{"compound": "Ni2MoTaTi2", "space_group": "P4mm", "method": "PET-OMat-S (machine-learned potential)", "volume [Å³ per atom]": 14.7}
{"compound": "RuB", "space_group": "Immm", "method": "HSE06", "calculated band gap [eV]": 0.00}
{"compound": "ZrTi3S3Se5", "space_group": "Cm", "method": "r2SCAN+D3(BJ)", "density [g/cm³]": 4.617, "mean distance to the nearest neighbour [Å]": 2.491, "lattice constant a [Å]": 24.57, "lattice constant b [Å]": 3.561, "lattice constant c [Å]": 6.161, "β of the conventional cell [°]": 104.4}
{"compound": "CoZr2Si2", "space_group": "Immm", "method": "PET-OMat-S (machine-learned potential)", "lowest optical phonon at the zone centre (negative if imaginary) [cm⁻¹]": 174.2}
{"compound": "YTaGe", "space_group": "I4/mmm", "method": "PET-MAD-S 1.6 (machine-learned potential)", "remark": "without LO-TO splitting", "highest zone-center phonon [cm⁻¹]": 195}
{"compound": "Bi2MgO6", "space_group": "P-421m", "method": "HSE06", "calculated band gap [eV]": 0.00, "experimental value": "Bi2MgO6 (P42/mnm): band gap = 1.8 eV (powder, optical band gap)"}
{"compound": "vanadium pentasulfide", "space_group": "P21/m", "system": "+1% uniaxial strain along [010], other dimensions held", "method": "r2SCAN+D3(BJ)", "mean distance to the nearest neighbour [Å]": 2.156, "shortest distance from V to its first shell of neighbours [Å]": 2.027, "longest distance from V to its first shell of neighbours [Å]": 2.616}
{"compound": "BaSbS2F", "space_group": "P21/c", "method": "r2SCAN+D3(BJ)", "mean distance from the S site to its first shell of neighbours [Å]": 2.464}
{"compound": "AlFe2B2", "space_group": "Cmmm", "system": "+3.6% uniaxial strain along [100], other dimensions held", "method": "PBEsol", "density of states within about 0.2 eV of the Fermi level [states/eV per atom]": 0.502, "spin polarisation near the Fermi level [%]": -13.21, "largest spin moment on one atom [μB]": 1.248, "energy relative to the unstrained cell [meV/atom]": 14.37, "uniaxial stress, positive in tension [GPa]": 14.10, "experimental value": "unstrained AlFe2B2 (orthorhombic AlFe2B2 type, Cmmm): ordered moment = 1.4 μB (for Fe, neutron powder diffraction)"}
{"compound": "Ni2PdPt2Fe2", "space_group": "C2/m", "system": "+1% uniaxial strain along [001], other dimensions held", "method": "BEEF-vdW", "density of states within about 0.2 eV of the Fermi level [states/eV per atom]": 0.851, "spin polarisation near the Fermi level [%]": -61.99, "largest spin moment on one atom [μB]": 2.892}
{"compound": "B5AlN4P2", "space_group": "R3", "system": "+1% biaxial strain in the (0001) plane, other dimensions held", "method": "PBE0", "calculated smallest direct gap [eV]": 4.225}
{"compound": "PbInScCl6", "space_group": "P312", "method": "PBEsol", "remark": "doubtful", "hole mass (harmonic mean over directions) [m_e]": 1.663}
{"compound": "VNa3Te4", "space_group": "P-43m", "system": "on the lattice of Ag3VTe4", "method": "HSE06", "mean distance to the nearest neighbour [Å]": 2.605, "mean distance from the Na site to its 4 nearest neighbours [Å]": 2.731}
{"compound": "Ni6FeZr", "space_group": "P4/mmm", "method": "r²SCAN", "density of states within about 0.2 eV of the Fermi level [states/eV per atom]": 0.543, "spin polarisation near the Fermi level [%]": -59.76, "shear modulus (Hill average) [GPa]": 87.86, "Young's modulus (Hill average) [GPa]": 229.2, "elastic constant C11 [GPa]": 322.3, "elastic constant C12 [GPa]": 105.3}
{"compound": "Fe2CuInS4", "space_group": "I-42m", "system": "+1.5% biaxial strain in the (001) plane, other dimensions held", "method": "PBEsol", "mean distance to the nearest neighbour [Å]": 2.294, "shortest distance from Cu to its first shell of neighbours [Å]": 2.287, "longest distance from Cu to its first shell of neighbours [Å]": 2.287}
{"compound": "MgZr3As", "space_group": "Pm-3m", "method": "vdW-DF-cx", "remark": "without LO-TO splitting", "highest zone-center phonon [cm⁻¹]": 396}
{"compound": "Rh3IrAl4", "space_group": "P4/mmm", "method": "r²SCAN", "elastic constant C33 [GPa]": 357.2, "elastic constant C44 [GPa]": 124.6, "Poisson's ratio (Hill average)": 0.279, "longitudinal speed of sound in a polycrystal [km/s]": 6.294, "transverse speed of sound in a polycrystal [km/s]": 3.484, "elastic Debye temperature [K]": 488.4}
{"compound": "La6MoO12", "space_group": "R-3", "method": "PBEsol", "formation energy [eV per atom]": -3.24}
{"compound": "h-Al2Ti", "system": "at 6 GPa", "method": "r2SCAN-L", "density of states within about 0.2 eV of the Fermi level [states/eV per atom]": 0.412}
{"compound": "ScMg4Se5", "space_group": "I4/mmm", "method": "PBEsol", "density of states within about 0.2 eV of the Fermi level [states/eV per atom]": 0.232}
{"compound": "CdK2SiTe4", "space_group": "I-42m", "method": "PBEsol", "formation energy [eV per atom]": -0.59}
{"compound": "BiSbSeTe2", "space_group": "C2", "method": "PBEsol", "lowest optical phonon at the zone centre (negative if imaginary) [cm⁻¹]": 32.26}
{"compound": "TlFe2S2", "space_group": "I4/mmm", "method": "PBEsol", "formation energy [eV per atom]": -0.50}
{"compound": "Re3HfS4Te4", "space_group": "R3m", "method": "MACE-MPA-0 (machine-learned potential)", "formation energy [eV per atom]": -0.57}